DFT results

HSE06@PBE gives Hf$_2$Sn$_2$S$_7$Se in Cm, monoclinic ((001)-plane biaxial strain: +2%, cell clamped out of plane) a theoretical smallest direct gap of 1.005 eV. DFT (PBEsol) gives Lu$_2$Si$_2$O$_7$ in P2$_1$/m, monoclinic a bulk modulus of 118 GPa. PET-OMAD-S (machine-learned potential) predicts that KLiH2S2 in P-4m2 (at 16 GPa) has a lowest optical phonon at the zone centre (negative if imaginary) of -626.0 cm⁻¹. DFT (PBE) gives MnMgC$_2$O$_6$ in R$\bar{3}$, rhombohedral an energy of formation of -1.77 eV per atom. DFT (PBE) predicts that cubic TaC (under biaxial strain of -0.8% in the (001) plane) has a volume of 11.1 Å³ per atom. Experimentally, unstrained TaC (Fm-3m) has a volume of 11.04 Å³/atom (diffraction). PET-OMat-S (machine-learned potential) predicts that Ta$_2$TiCrO$_8$ in Imm2, orthorhombic has a shear modulus (Hill average) of 88.82 GPa and a Young's modulus (Hill average) of 229.5 GPa. SevenNet-0 (machine-learned potential) gives Sn$_2$CSiO$_8$ in Cmmm, orthorhombic a shear modulus (Hill average) of 35.79 GPa and a Young's modulus (Hill average) of 94.75 GPa. MACE-MPA-0 (machine-learned potential) predicts that CoAgSi$_2$ in Pmn2$_1$, orthorhombic has a volume of 14.1 Å³ per atom. DFT (PBE) gives SnSiO$_4$ in Cmmm, orthorhombic a volume of 10.3 Å³ per atom. PBE+D3(BJ) predicts that In$_5$GaSe$_5$S in P3m1, trigonal (+1.5% uniaxial strain parallel to [1$\bar{1}$00]) has a lattice constant a of 4.015 Å, a lattice constant c of 24.46 Å, a density of 5.259 g/cm³, a mean distance to the nearest neighbour of 2.615 Å, a shortest distance from Se to its first shell of neighbours of 2.542 Å and a longest distance from Se to its first shell of neighbours of 2.657 Å. PBEsol+D3 predicts that Cd$_3$Hg$_2$S$_3$Se$_2$ in R3m, rhombohedral (remark: doubtful: the gap is so narrow that the bands may be crossed or inverted) has a theoretical smallest direct gap of 0.089 eV. DFT (PBE) gives SrPdO$_2$ in P4/mmm, tetragonal a bulk modulus of 105 GPa. DFT (PBEsol) gives an isolated sheet of TaS$_2$ (biaxially strained in plane by +1.5%) a lowest optical phonon at the zone centre (negative if imaginary) of 215.7 cm⁻¹. PET-OMat-S (machine-learned potential) gives Ni$_4$TiAl$_3$ in Im$\bar{3}$m, cubic (remark: without LO-TO splitting) a top optical phonon of 336 cm⁻¹. PBE0 predicts that Sc$_2$CS in P3m1, trigonal has a theoretical band gap of 2.79 eV. PET-OMAD-S+D3(BJ) (machine-learned potential) predicts that BaCd$_2$P$_2$ in P$\bar{3}$m1, trigonal ((11$\bar{2}$0)-plane biaxial strain: +1%, cell clamped out of plane) has an energy relative to the unstrained cell of 2.046 meV/atom and a mean in-plane stress, positive in tension of 1.349 GPa. MACE-MPA-0 (machine-learned potential) predicts that B2 CoFe in Pm-3m has a volume of 11.7 Å³ per atom. Experimentally, CoFe (Pm-3m) has a volume of 11.66 Å³/atom (diffraction). DFT (PBEsol) predicts that vacancy-ordered double perovskite Cs2SnCl6 in Fm-3m has a lowest optical phonon at the zone centre (negative if imaginary) of 46.28 cm⁻¹. DFT (PBEsol) gives PtCo$_3$SiS$_2$ in R$\bar{3}$m, rhombohedral (external pressure of 5 GPa) a lattice constant a of 4.836 Å, a lattice constant c of 13.14 Å, a density of 8.685 g/cm³, a mean distance to the nearest neighbour of 2.250 Å, a shortest distance from Co to its first shell of neighbours of 2.147 Å and a longest distance from Co to its first shell of neighbours of 2.147 Å. PBE+D3(BJ) gives BiSbSe$_3$ in Cm, monoclinic a density of 6.916 g/cm³, a mean distance to the nearest neighbour of 2.841 Å, a lattice constant a of 7.084 Å, a lattice constant b of 12.26 Å, a lattice constant c of 9.705 Å and a β of the conventional cell of 104.1 °. DFT (PBE) gives PbCaTi$_2$O$_6$ in P4/mmm, tetragonal (external pressure of 1.5 GPa) a lattice constant a of 3.912 Å, a lattice constant c of 7.837 Å, a density of 6.077 g/cm³, a mean distance to the nearest neighbour of 2.105 Å, a shortest distance from O to its first shell of neighbours of 1.917 Å and a longest distance from O to its first shell of neighbours of 2.001 Å. DFT (PBEsol) gives MgCr$_2$O$_4$ in I4$_1$/amd, tetragonal an energy of formation of -2.24 eV per atom. In the lab, MgCr2O4 (Fd-3m) shows a formation enthalpy of -2.6415 eV/atom (298 K). DFT-LDA predicts that GeSi$_2$O$_6$ in C222, orthorhombic (+1.5% uniaxial strain parallel to [001]) has a volume of 14.4 Å³ per atom. WC gives S in P3$_1$21, trigonal a theoretical band gap of 1.91 eV. Measurements on S (Fddd) find a band gap of 2.6 eV (300 K).